First-principles data

NaBiS2 [R-3m], (11-20) surface, 12.2 Å film | HSE06@PBE | calculated smallest direct gap: 2.398 eV [experimental value: NaBiS2 (alloy, Fm-3m): band gap = 1.4 eV (nanostructure, optical absorption)]
2H-WS2 [P6_3/mmc, hexagonal], two-dimensional crystal, 5-layer-thick film | PBE0@PBE | calculated smallest direct gap: 2.975 eV [experimental value: bulk WS2 (P63/mmc): smallest direct gap = 1.97 eV (spectroscopic ellipsometry)]